First-principles data

We ran DFT (r2SCAN) on HfOSe (P4/nmm) and found that its volume is 14.7 Å³ per atom.

When LaZnAuAg (R3m) is calculated with hybrid DFT (HSE06), the volume is 22.6 Å³ per atom.

When Ba2SiSe4 (P2_1/m) is calculated with r2SCAN+D3(BJ)-ATM, the volume is 30.2 Å³ per atom.

We ran r2SCAN+D3(BJ)-ATM+SOC on ordered In0.5Al0.25Ga0.25S0.25Se0.75 (Cm) and found that its volume is 26.3 Å³ per atom.

We ran BKS (force field) on coesite (SiO2) (+1.2% equibiaxial strain in (100)) and found that its volume is 11.8 Å³ per atom. In the lab, unstrained SiO2 (C2/c) shows a volume of 11.39 Å³/atom (diffraction).

When YAu2Si2 (I4/mmm) is calculated with vdW-DF3-opt1, the volume is 18.3 Å³ per atom.

We ran vdW-DF on LiSi (P3m1) and found that its volume is 18.4 Å³ per atom. When LiSi (I41/a) is measured, the volume is 15.70 Å³/atom (293 K, diffraction).

We ran DFT (r2SCAN) on W2V2CN3 (Pm) and found that its volume is 9.6 Å³ per atom.

We ran GFN1-xTB (tight binding) on InB3P4 (R3m) (at p = 10 GPa) and found that its volume is 13.6 Å³ per atom.

When LiC2S2 (C2/m) is calculated with r2SCAN+D3(BJ), the volume is 18.0 Å³ per atom.

When IrRhAl4 (C2/m) is calculated with DFT (r2SCAN), the volume is 14.0 Å³ per atom.

When ScIn3O6 (P-6m2) is calculated with SCAN+rVV10, the volume is 13.1 Å³ per atom.

When rhombohedral In2O3 (-1.5% equibiaxial strain in (11-20)) is calculated with DFT (r2SCAN), the volume is 12.5 Å³ per atom. When unstrained In2O3 (R-3c) is measured, the volume is 12.61 Å³/atom (diffraction).

When ordered PbSe0.8Te0.2 (C2/m) is calculated with DFT-PBEsol, the volume is 29.3 Å³ per atom.

When Ta5Ru (C2/m) (-3% [010] uniaxial strain) is calculated with PET-OMat-S (machine-learned potential), the volume is 17.3 Å³ per atom.

We ran SOGGA on RbYS2 (P6_3/mmc) and found that its volume is 26.1 Å³ per atom. Experiment gives RbYS2 (R-3m) a volume of 26.95 Å³/atom (302 K, diffraction).

We ran DFT (r2SCAN) on Na2H2Cl3F (Pm) and found that its volume is 18.9 Å³ per atom.

We ran DFT-PBEsol on Hf2RuRh (Fm-3m) and found that its volume is 16.7 Å³ per atom.

When Cs2ThCl4IBr (Cm) is calculated with SCAN+rVV10, the volume is 36.2 Å³ per atom.

When W2NbCN2 (Imm2) is calculated with DFT-PBEsol, the volume is 11.0 Å³ per atom.

When SrAlLaIn (P4mm) is calculated with LAK, the volume is 31.8 Å³ per atom.

We ran DFT (r2SCAN) on B1 AlN (-1.6% [111] uniaxial strain) and found that its volume is 8.1 Å³ per atom. In the lab, unstrained AlN (P63mc) shows a volume of 10.43 Å³/atom (diffraction).

When ordered Ga0.4Al0.6P0.6As0.4 (R3m) (-1% equibiaxial strain in (0001)) is calculated with r2SCAN+rVV10, the volume is 20.9 Å³ per atom.

We ran hybrid DFT (HSE06) on LaPdZnGe2 (I-4m2) (+1% biaxial strain in the (110) plane) and found that its volume is 19.6 Å³ per atom.